Computed values

* BaPbCdO2Cl2 [Cm, #8]: hybrid DFT (HSE06) calculated E_gap 3.91 eV
* MgBi4O8 [P-1, #2], biaxially strained by +2% in the (001) plane: GW (G₀W₀@HSE06) calculated E_gap 2.43 eV
* InAl2BN4 [P-42m, #111], pressure: 2.5 GPa: hybrid DFT (HSE06) calculated E_gap 3.40 eV
* wolframite-type ScNbO4 [P2/c, #13], under uniaxial strain of +2% in the [001] direction: HISS calculated E_gap 6.02 eV [experiment: unstrained ScNbO4 (monoclinic wolframite-type, P2/c): band gap 4.8 eV (powder, UV-vis diffuse reflectance)]